Calculations on Li2TiTeO6 [R3] with HSE06 yield a calculated energy gap of 4.59 eV. As measured, Li2TiTeO6 (Pnn2) has a band gap of 3.67 eV.

With HSE06, we obtain for HgGa4As4S [R3m] a calculated energy gap of 1.13 eV.

With LDA, we obtain for AlBPSb [P3m1] a calculated energy gap of 0.71 eV.

With r²SCAN+D3(BJ), we obtain for GeSbS3 [R-3] a calculated energy gap of 0.82 eV.

Calculations on CdBeSSe [Pmn21] (+0.8% (001) biaxial strain) with r2SCAN yield a calculated energy gap of 2.46 eV.

With HSE06, we obtain for RbKS5 [Cm] (at 1.5 GPa) a calculated energy gap of 2.50 eV.

With r2SCAN, we obtain for SrYAl4 [F-43m] (+1% biaxial strain in the (110) plane, other dimensions held) a calculated energy gap of 0.00 eV.

With GW (G0W0@HSE06), we obtain for sodium hexafluoroniobate (NaNbF6) [Fm-3m] a calculated energy gap of 11.06 eV.

With HSE06, we obtain for 3R-molybdenum ditelluride a calculated energy gap of 1.25 eV. As measured, MoTe2 (phase not stated) has a band gap of 1.0 eV (approximate).

With HSE06, we obtain for SrPt4In [F-43m] a calculated energy gap of 0.00 eV.

Calculations on CaTiN2 [P4/nmm] (lattice parameters set to CaHfN2 values) with WC yield a calculated energy gap of 0.87 eV.

With DD-RSH-CAM, we obtain for CuAlSnSe4 [I-4] (+1% (001) biaxial strain) a calculated energy gap of 2.19 eV. Experimentally, unstrained CuAlSnSe4 (tetragonal) has a band gap of 1.9 eV.

With HSE06, we obtain for wurtzite-derived Mg2SbN3 a calculated energy gap of 2.71 eV.

With HSE06, we obtain for Zn3Mg2STe4 [R3m] a calculated energy gap of 1.40 eV.

Calculations on wurtzite zinc telluride (-0.75% (10-10) biaxial strain) with HSEsol yield a calculated energy gap of 2.17 eV. Experimentally, ZnTe (P63mc) has a band gap of 2.3 eV (nanostructure, micro-photoluminescence of single nanowires at room temperature).

With r²SCAN+D3(BJ), we obtain for In2BiSbS2 [Cm] (-3% uniaxial strain along [010], other dimensions held) a calculated energy gap of 1.02 eV.